Computed values

RPBE run on CaCu5-type Cu5Sr(10-10) surface (remark: relaxed again to a volume 8% larger than its try's) finished: adsorption energy of H by RPBE = -0.48 eV, adsorption energy of O by RPBE = -1.13 eV, adsorption energy of H less that of O by RPBE = 0.65 eV
r2SCAN+rVV10, harmonic run on orthorhombic RhSbSr in Pnma finished: lowest optical phonon at Γ (negative if imaginary) by r2SCAN = 60 cm⁻¹, highest phonon at Γ without the LO shift by r2SCAN = 176 cm⁻¹, lowest phonon among the waves that double the cell (negative if imaginary) by r2SCAN = 43 cm⁻¹, most imaginary phonon (negative, or 0 if there is none) by r2SCAN = 0 cm⁻¹, top of the phonon spectrum by r2SCAN = 178 cm⁻¹, mean phonon frequency by r2SCAN = 119 cm⁻¹
DFT (r2SCAN) run on hexagonal SeZr2(10-12) surface in P63/mmc finished: work function = 3.57 eV
DFT (r2SCAN) run on triclinic B10Ca5O30Sn4Ti in P-1 finished: density = 3.99 g/cm³, energy above competing phases = 3 meV/atom, cohesive energy = 6.22 eV/atom
r2SCAN with independent particles and HSE06's gap, at long wavelengths run on BaGe2O5 in Cmce, gap: HSE06, wavelength: 589, thickness: 500 finished: long-wave refractive index by independent particles = 1.89, long-wave birefringence by independent particles = 0.028
r2SCAN+rVV10 run on monoclinic Cd3S2Te in Cc finished: volume = 27.9 Å³/atom
DFT (r2SCAN) run on monoclinic Hg3Se2Te in Cc finished: volume = 31.4 Å³/atom
DFT (r2SCAN) run on orthorhombic Ge2Y in Cmmm finished: volume = 21.4 Å³/atom
r2SCANh run on rhombohedral Ca8In15O32Y in R-3m finished: calculated band gap with spin-orbit coupling = 3.51 eV, density = 5.50 g/cm³, energy above competing phases = 23 meV/atom
HSE06+D3 run on rhombohedral bismuth trisulfide in R-3m finished: energy of formation = -0.39 eV/atom; vs experiment: Bi2S3 (Pnma): formation enthalpy -143.1 kJ/mol (298 K, tabulated standard enthalpy of formation)
hybrid DFT (HSE06) run on hexagonal GST-124 in R-3m finished: calculated band gap = 0.57 eV
r2SCANh run on monoclinic GeO16Sn7 in C2 finished: calculated band gap = 3.04 eV